First-principles data

Crystal; Space group; System; Functional; Remark; Volume per atom [A^3/atom]; expt.
trigonal InGa2N2Sb; #156; -; DFT (LDA); -; 17.6; -
rutile WO2; -; at 3 gigapascals; OFR2; -; 10.9; WO2 (P21/c) at ambient pressure: volume = 11.09 Å³/atom (diffraction)
trigonal NbW2S3Se3; #156; -; GFN1-xTB (tight binding); doubtful: it relaxed to a cell whose proportions differ from the given one's by over 8%; 17.5; -
triclinic C2H6N10S2; #2; at 1.5 gigapascals; r2SCAN+D3(BJ); -; 9.8; -
Sn6S5; C2/m; -; PET-OMat-S (machine-learned potential); -; 25.3; -
monoclinic H2ZnF4; #12; -; r2SCAN+D3(BJ); -; 8.9; -
Cu3Au-type TiIr3; -; at 2 gigapascals; PET-OMat-S (machine-learned potential); -; 14.5; TiIr3 (Pm-3m) at ambient pressure: volume = 14.21 Å³/atom (diffraction)
tetragonal NbW4Mo5 intermetallic; #123; uniaxially strained by -2% along [001]; PET-MAD-S 1.6 (machine-learned potential); -; 15.9; -
θ-Ni2Si; #194; -; PET-OMat-S (machine-learned potential); -; 10.9; volume = 10.51 Å³/atom (diffraction)
tetragonal CaTiO3 perovskite; -; uniaxially strained by +0.75% along [110]; r2SCAN+D3(BJ); -; 11.1; unstrained CaTiO3 (I4/mcm): volume = 11.76 Å³/atom (298 K, diffraction)
orthorhombic cesium telluride Cs2Te3; #36; uniaxially strained by +2% along [100]; MACE-MPA-0 (machine-learned potential); -; 49.9; -
orthorhombic zinc hafnium oxide ZnHfO3; #38; -; DFT-HSE06; -; 17.0; -
tetragonal MnPt3 intermetallic; #123; +2.4% (001) biaxial strain; SevenNet-0 (machine-learned potential); -; 14.3; unstrained MnPt3 (Pm-3m): volume = 14.80 Å³/atom (diffraction)
triclinic C4H12Br6O4Ta2; #2; -3% (001) biaxial strain; HSE06+D3; -; 14.6; unstrained C4H12Br6O4Ta2 (P-1): volume = 14.38 Å³/atom (100 K, diffraction)
orthorhombic ordered Ge0.5Si0.5O2; #43; uniaxially strained by +3% along [001]; rigid-ion Morse (force field); -; 15.5; -
tetragonal AgZrNO; #123; at 2.5 gigapascals; PET-OMAD-S (machine-learned potential); -; 11.8; -